DFT results

A 2D form of BiSbTe₃ (P2/m) (1L nanosheet) was studied in r²SCAN+D4, where its E_vac − E_VBM equals 5.24 eV.

Within hybrid DFT (HSE06), a (0 1 0) slab of niobium sulfide (Nb₂S₅) (Pmmn) (7.5 Å thick layer) (remark: doubtful: the step to a band edge, which was taken from another method's bands, may not hold here) is found to have an E_vac − E_VBM of 5.73 eV.

The (010) surface of GaAlN2 (Cm) (6.3 Å film) was studied in HSE06@PBE, where its E_vac − E_VBM equals 6.77 eV.

When BaO (Fm-3m) is measured, the ionisation energy is 5 eV (photoemission threshold). Within DFT (PBE), B1 BaO(0 0 1) surface (11.2 Å thick layer) is found to have an E_vac − E_VBM of 3.05 eV.

Experiment gives MoS2 (2H monolayer, P63/mmc) an ionisation energy of 6.02 eV (monolayer, UPS). A 2D form of 3R-MoS₂ (R3m) (thickness of 2 layers) was studied in revPBE (remark: doubtful), where its E_vac − E_VBM equals 5.33 eV.

Within PW91, BPS₄(1 0 0) surface (I-4) (10.6 Å thick layer) is found to have an E_vac − E_VBM of 5.60 eV.

Within DFT (PBE), a 2D form of Bi₂Sb₄Se₉ is found to have an E_vac − E_VBM of 5.53 eV.

Within DFT (PBE), GeSi₂N₄(0 0 1) surface (P2₁/m) (13.6 Å thick layer) is found to have an E_vac − E_VBM of 5.87 eV.

A sheet of SrBiS2F was studied in optB86b-vdW, where its E_vac − E_VBM equals 5.35 eV.

Within PBE0@PBE, Ca₂Cl₃Br(11-20) surface (P-6m2) (11.8 Å thick layer) is found to have an E_vac − E_VBM of 7.55 eV.

Within PBE+D3(BJ), a sheet of Sn2S3Se (Pmc21) (1 layer) (remark: doubtful) is found to have an E_vac − E_VBM of 6.21 eV.

A 2D form of thallium oxide (Tl₂O) (R-3m) (1L nanosheet) was studied in rVV10, where its E_vac − E_VBM equals 4.96 eV.